Computed values

BEEF-vdW run on Ti₂Ge [I4/mcm] finished: density of states within about 0.2 eV of the Fermi energy = 0.543 states/eV per atom
LDA run on Cr₂FeNi₃ [P4/mmm] finished: density of states within about 0.2 eV of the Fermi energy = 1.099 states/eV per atom, spin polarization P close to the Fermi level = -9.68 %, largest local magnetic moment (spin contribution) = 2.152 Bohr magnetons, magnetocrystalline anisotropy energy (MAE, easy axis positive) = 0.023 meV atom⁻¹, uniaxial magnetocrystalline anisotropy constant Ku (positive for easy axis) = 0.365 MJ/m³, orbital moment m_orb of the most strongly magnetic element = 0.043 Bohr magnetons
OFR2 run on AuSnSb [F4̄3m] (remark: doubtful) finished: density of states within about 0.2 eV of the Fermi energy = 0.344 states/eV per atom
TPSS run on RhAl₇ [P6̄m2], at 10 GPa finished: density of states within about 0.2 eV of the Fermi energy = 0.338 states/eV per atom
TM run on CrFeIr₂ [Pmmm], +1% (001) biaxial strain (remark: doubtful) finished: density of states within about 0.2 eV of the Fermi energy = 0.906 states/eV per atom, average electron speed at the Fermi level = 3.503 10⁵ m/s, spin polarization P close to the Fermi level = -7.89 %, largest local magnetic moment (spin contribution) = 2.621 Bohr magnetons
PBEsol run on Ni3Zn2Sn [P-3m1], +3.6% shear strain between [11-20] and [0001] finished: density of states within about 0.2 eV of the Fermi energy = 0.504 states/eV per atom, E(ε) − E(0) = 1.909 meV atom⁻¹, shear stress = 1.333 GPa
r2SCAN run on Ti₅Pb₃ [Cmmm] (remark: doubtful: the average over energy may be far from the value at the Fermi level itself, and can even change the other way) finished: density of states within about 0.2 eV of the Fermi energy = 1.058 states/eV per atom
OFR2 run on V₂CrFe [Fm3̄m], cell parameters taken from V₂MoFe finished: density of states within about 0.2 eV of the Fermi energy = 0.441 states/eV per atom, largest local magnetic moment (spin contribution) = 0.032 Bohr magnetons
LDA run on W₃Pb [Pm3̄n], +1% (111) biaxial strain finished: density of states within about 0.2 eV of the Fermi energy = 0.551 states/eV per atom, E(ε) − E(0) = 3.053 meV atom⁻¹, average in-plane stress (σxx + σyy)/2 (tensile > 0) = 2.881 GPa
optB88-vdW run on Mn₄Pt₂CuAu [C222] finished: density of states within about 0.2 eV of the Fermi energy = 0.395 states/eV per atom, spin polarization P close to the Fermi level = -3.81 %, largest local magnetic moment (spin contribution) = 3.729 Bohr magnetons
r2SCAN run on LuMn₂Ge₂ [I4/mmm] finished: density of states within about 0.2 eV of the Fermi energy = 0.534 states/eV per atom, spin polarization P close to the Fermi level = -41.04 %, largest local magnetic moment (spin contribution) = 3.628 Bohr magnetons; vs measured: ordered moment = 2.32 μB (polycrystal, for Mn, 2 K, neutron powder diffraction)
HSE06 run on Pt₂TaS₆ [C2/m] finished: density of states within about 0.2 eV of the Fermi energy = 0.405 states/eV per atom
mBEEF run on Au₂CuIn₄ [C2/m], at 1 GPa finished: density of states within about 0.2 eV of the Fermi energy = 0.341 states/eV per atom
r2SCAN run on MoPt₃Cu₂ [P4/mmm], +0.5% (001) biaxial strain finished: density of states within about 0.2 eV of the Fermi energy = 0.575 states/eV per atom, E(ε) − E(0) = 0.643 meV atom⁻¹, average in-plane stress (σxx + σyy)/2 (tensile > 0) = 1.268 GPa
HSE06 run on NbS [P6̄m2] finished: density of states within about 0.2 eV of the Fermi energy = 0.513 states/eV per atom, average electron speed at the Fermi level = 6.808 10⁵ m/s
MGGAC run on Zn₄NiAgGa₂ [P4/mmm] finished: density of states within about 0.2 eV of the Fermi energy = 0.334 states/eV per atom